First-principles data

| formula | symmetry | system | theory | remark | result | observed |
|---|---|---|---|---|---|---|
| Zn2LiNaAg2Se4 | No. 21 | - | r2SCAN | - | effective mass of electrons 0.21 m0 | - |
| scheelite VScO4 | - | -1.5% equibiaxial strain in (001) | WC | - | volume per atom 10.2 A^3/atom | unstrained VScO4 (I41/amd): volume = 11.79 Å³/atom (296 K, diffraction) |
| CdPbSe2 | No. 160 | - | HSE06 | - | computed Eg 1.45 eV | - |
| AuMoZr2 | No. 123 | under +1.5% shear between [100] and [001] | r2SCAN+SOC | - | DOS near EF (about ±0.2 eV) 0.749 states/eV per atom; Fermi velocity averaged over the Fermi surface 3.863 10⁵ m/s; strain-induced change in total energy 0.279 meV atom⁻¹; shear stress component 0.394 GPa | - |
| NiPtY | No. 74 | - | PBEsol+DMFT | - | computed Eg 0.00 eV | - |
| TiZrP2O | No. 12 | - | r2SCAN | without LO-TO splitting | top zone-centre optical mode 602 cm-1 | - |
| NaCl-type NaBr | - | - | r2SCANh | - | computed minimum vertical band gap 5.685 eV | band gap = 7.1 eV |
| NbK3Se4 | No. 217 | - | HSE06 | - | volume per atom 33.2 A^3/atom | - |
| Ni3CoLa4Ca2 | No. 8 | +1% equibiaxial strain in (001) | PET-OMat-S (machine-learned potential) | without LO-TO splitting | top zone-centre optical mode 157 cm-1 | - |
| Zr3MgN | No. 47 | - | r2SCAN | - | unit-cell parameter a 3.330 Å; b 4.427 Å; c-axis lattice parameter 6.490 Å; density ρ 5.415 g/cm3; mean nearest-neighbour distance 2.435 Å; shortest N–neighbor distance in the first coordination shell 2.213 Å | - |
| Hf3GeO8 | No. 47 | - | HSE06 | - | computed Eg 3.30 eV | - |
| CoRuVSi3 | No. 160 | -2% equibiaxial strain in (0001) | r2SCAN | - | volume per atom 13.6 A^3/atom | - |
| AlIn2ScO6 | No. 12 | - | MACE-MPA-0 (machine-learned potential) | - | enthalpy of formation -2.47 eV per atom | - |
| Zn2Pb2S3Te | No. 156 | - | MACE-MPA-0 (machine-learned potential) | - | enthalpy of formation -0.45 eV per atom | - |
| Ti2Te5S | Pm | - | LDA | doubtful: it includes the strain energy of another functional's geometry | alloy formation enthalpy from the P21/m parent compounds TiS3 and TiTe3 19.88 meV atom⁻¹ | - |
| Au3Si | No. 65 | - | r2SCAN | - | DOS near EF (about ±0.2 eV) 0.406 states/eV per atom; Fermi velocity averaged over the Fermi surface 7.983 10⁵ m/s; isotropically averaged Drude plasma energy 7.068 eV; mean ρ0 × λ over crystal directions 9.066 10⁻¹⁶ Ω m² | - |
| Ta2SrO6 | No. 162 | - | WC | - | computed Eg 4.39 eV | Ta2SrO6 (orthorhombic, Pnma): band gap = 4.4 eV |
| Rh2SrSiAs | No. 107 | - | HSE12s | - | computed Eg 0.00 eV | - |
| H5NCl2 | No. 44 | - | LDA | without LO-TO splitting | top zone-centre optical mode 3075 cm-1 | - |
| ZrTe | No. 129 | -1.2% equibiaxial strain in (001) | r2SCAN+D3(BJ) | - | ε⊥ (normal to the (001) plane) 0.842 % | - |
| SnRh2Y | No. 139 | - | HSE06 | - | volume per atom 17.8 A^3/atom | - |
| Pt2B | P63/mmc | +2.25% biaxial strain in the (0001) plane | r2SCAN | - | ε⊥ (normal to the (0001) plane) -1.933 % | - |
| BiSn2Au6Sb3 | No. 38 | - | MACE-MPA-0 (machine-learned potential) | - | enthalpy of formation -0.08 eV per atom | - |
| Be2Cd2ZnHgS6 | Cm | +2.25% shear strain between [100] and [010] | r2SCAN+SOC | - | strain-induced change in total energy 0.564 meV atom⁻¹; shear stress component 0.391 GPa | - |
| Li6PO5I | No. 216 | - | BLYP | - | orientationally averaged effective hole mass (harmonic average) 3.474 m0 | - |
| InZn2Sc3 | No. 123 | - | PBEsol | without LO-TO splitting | top zone-centre optical mode 220 cm-1 | - |
| MgGeP2 | I-42d | -1% biaxial strain in the (100) plane | HSE06 | - | c-axis lattice parameter 10.51 Å; density ρ 3.026 g/cm3; mean nearest-neighbour distance 2.375 Å; shortest P–neighbor distance in the first coordination shell 2.321 Å; d_max from P to its first coordination shell 2.534 Å; ε⊥ (normal to the (100) plane) 0.967 % | unstrained MgGeP2 (sphalerite, F-43m): density = 2.92 g/cm³ (298 K, X-ray) |
| RbAuC2 | P4/mmm | -4.5% uniaxial strain along [001], other dimensions held | r2SCAN | - | strain-induced change in total energy 76.23 meV atom⁻¹; uniaxial stress σ (positive in tension) -22.50 GPa | - |
| Ga3ZnPt2Mg3 | No. 189 | - | PBEsol | - | volume per atom 16.1 A^3/atom | - |
| HgZn3STe3 | Amm2 | - | Stillinger-Weber (force field) | - | Hill shear modulus 21.10 GPa; VRH-averaged elastic modulus E 56.46 GPa; isotropic Poisson ratio (VRH) 0.338; longitudinal wave speed cL in a polycrystal 3.742 km s⁻¹; transverse sound velocity vt of the polycrystalline aggregate 1.852 km s⁻¹; Debye temperature (elastic) 205.3 K | - |
| RuTi3 | No. 71 | +1% equibiaxial strain in (001) | PBEsol | without LO-TO splitting | top zone-centre optical mode 279 cm-1 | - |
| TiCsO6I | No. 149 | -2% equibiaxial strain in (0001) | r2SCAN | without LO-TO splitting | top zone-centre optical mode 711 cm-1 | - |